Cs2MgGe3Se8 [P2_12_12_1] by rVV10 -> volume 31.4 Å^3/atom; vs expt.: volume 30.95 Å³/atom (293 K, diffraction)
double perovskite Ca2AlNbO6 by r2SCAN+D3 -> a-axis lattice constant 5.342 angstrom, cell length b 5.408 angstrom, unit-cell edge length c 9.266 angstrom, interaxial angle β 125.07 deg; vs expt.: a = 5.377, b = 5.416 Å (295 K, neutron powder diffraction, on the paper's own axes)
BaMn2As2 (barium manganese arsenide) [I4/mmm] by HSE06 -> Debye temperature (ΘD) 256 K; vs expt.: Debye temperature 246 K (tetragonal ThCr2Si2-type, calorimetric, low-temperature heat capacity)
Mo2S3 [P21/m] by MS2 -> ΔEf -0.72 eV atom⁻¹; vs expt.: formation enthalpy -387 kJ/mol (298 K)
CsMnBr3 (cesium manganese bromide) [P6_3/mmc] by revPBE -> volume 38.4 Å^3/atom; vs expt.: volume 32.76 Å³/atom (diffraction)
KI [Fm-3m] by PBE (remark: without LO-TO splitting) -> highest phonon wavenumber at q = 0 (without LO–TO splitting) 88 cm^-1; vs expt.: KI (Fm-3m): highest zone-centre phonon 101 cm⁻¹ (film, far-infrared transmission)
intermetallic CaZn2 [Imma] by optB86b-vdW -> C33 71.8 GPa, C44 22.6 GPa, C66 17.0 GPa
Ni2HfGa [Fm-3m] by OFR2 -> a-axis lattice constant 6.001 angstrom; vs expt.: a = 6.045 Å (diffraction)